Calculated properties

According to MEAM (force field), Co3Fe2Ni3 (Pmmm) (+4.5% equibiaxial strain in (001), other strain components zero) has an energy relative to the unstrained cell of 55.18 meV/atom and a mean in-plane stress, positive in tension of 15.61 GPa.
At the DFT-PBEsol level, O6Pb2SnTi (P4mm) (initialized in the P4mm phase) shows an energy of formation of -1.91 eV per atom.
According to DFT-PBEsol, HfZr2TiO8 (Cm) (-2.4% uniaxial strain along [100]) has a volume of 13.3 Å³ per atom.
According to DFT-PBEsol, C2TaW (P4/mmm) ((001) biaxial strain, ε = +1.2%) has a strain normal to the (001) plane of -0.394 %.
At the PBE+D3(BJ) level, BiScTa2Se8 (P2) shows a density of 7.083 g/cm³, a mean distance to the nearest neighbour of 2.592 Å, a lattice constant a of 5.922 Å, a lattice constant b of 7.652 Å, a lattice constant c of 6.456 Å and a β of the conventional cell of 91.05 °.
At the DFT-PBEsol level, ordered Sn0.25Si0.75O2 (P2/m) (applied [010]–[100] shear of +5.4%) shows a calculated band gap of 2.95 eV.
Experimentally, unstrained AgF (Fm-3m) has a density of 7.076 g/cm³ (293 K). According to DFT-PBEsol, rock-salt AgF (Fm-3m) (+1% biaxial strain in the (110) plane) has a density of 7.269 g/cm³, a mean distance to the nearest neighbour of 2.425 Å, a shortest distance from F to its first shell of neighbours of 2.425 Å, a longest distance from F to its first shell of neighbours of 2.464 Å and a strain normal to the (110) plane of -2.201 %.
According to DFT-PBEsol, HfMo2N6W3 (P-3m1) ((0001) biaxial strain, ε = +2%) has a strain normal to the (0001) plane of -1.169 %.
At the DFT-PBEsol level, MnPtNi2 (Pmm2) (-2% biaxial strain in the (001) plane) shows a volume of 12.0 Å³ per atom.
In the lab, TiCu (P4/nmm) shows a formation enthalpy of -22.2 kJ/mol (powder, calorimetry). According to DFT-PBEsol, TiCu (R-3m) has an energy of formation of 0.11 eV per atom.
At the PET-OMat-S (machine-learned potential) level, Ge4SiSn (P3m1) shows a lowest optical phonon at the zone centre (negative if imaginary) of 43.74 cm⁻¹.
At the PET-OMAD-S (machine-learned potential) level, B2 RuAl (Pm-3m) (+2% uniaxial strain along [111]) shows a lowest optical phonon at the zone centre (negative if imaginary) of 288.9 cm⁻¹.
According to DFT-PBEsol, CdAl2S4 (Fd-3m) (on the lattice of ZnAl2S4) has a lowest optical phonon at the zone centre (negative if imaginary) of 92.20 cm⁻¹.
At the PET-MAD-S 1.6 (machine-learned potential) level, Y6InGaC2 (Fm-3m) shows an energy of formation of -0.68 eV per atom.
At the optB88-vdW level, a freestanding sheet of CoCrI2S2 shows a net moment of 0.50 μB per atom.
At the DFT-PBEsol level, Lu2Si2O7 (C2/m) (on the lattice of Sc2Si2O7) shows a mean electron mass of 0.47 electron masses.
According to PET-MAD-S 1.6+D3(BJ) (machine-learned potential), ordered Ta0.5Nb0.5P (Imm2) (remark: without LO-TO splitting) has a top optical phonon of 373 cm⁻¹.
According to DFT-PBEsol, Sn3Ge2Si (Cm) (-1.2% uniaxial strain along [100]) has a density of states within about 0.2 eV of the Fermi level of 0.070 states/eV per atom, an energy relative to the unstrained cell of 1.282 meV/atom and a uniaxial stress, positive in tension of -1.174 GPa.
According to PBEsol+SOC, Ca2Ge4HfMg2Sc (Amm2) has a density of states within about 0.2 eV of the Fermi level of 0.365 states/eV per atom.
According to SevenNet-l3i5+D3(BJ) (machine-learned potential), In3O14Si2Sr3Ta (P321) (remark: doubtful: the cell is unstable against strain in DFT) has an elastic constant C44 of 2.34 GPa, a Poisson's ratio (Hill average) of 0.448, a longitudinal speed of sound in a polycrystal of 4.516 km/s, a transverse speed of sound in a polycrystal of 1.393 km/s and an elastic Debye temperature of 193.1 K.
At the DFT-PBEsol level, Cu3Ni3Sn2 (Pmm2) shows a lattice constant a of 4.272 Å, a lattice constant b of 5.344 Å, a lattice constant c of 4.568 Å, a density of 9.620 g/cm³, a mean distance to the nearest neighbour of 2.564 Å and a shortest distance from Ni to its first shell of neighbours of 2.532 Å.
According to DFT-PBEsol, ordered Si0.5Ge0.5 (Cm) (uniaxial [100] strain of -3%) has an energy relative to the unstrained cell of 8.414 meV/atom and a uniaxial stress, positive in tension of -4.073 GPa.
At the DFT-PBE level, C2NbTi (Imma) (remark: doubtful: it includes the strain energy of another functional's geometry) shows an energy relative to the R-3m order of 0.317 meV/atom.
At the DFT-PBE level, ordered Ga0.5Al1.5O3 (Cm) (uniaxial [100] strain of +1%) shows a hole mass (harmonic mean over directions) of 4.044 m_e, an energy relative to the unstrained cell of 0.470 meV/atom and a uniaxial stress, positive in tension of 1.724 GPa.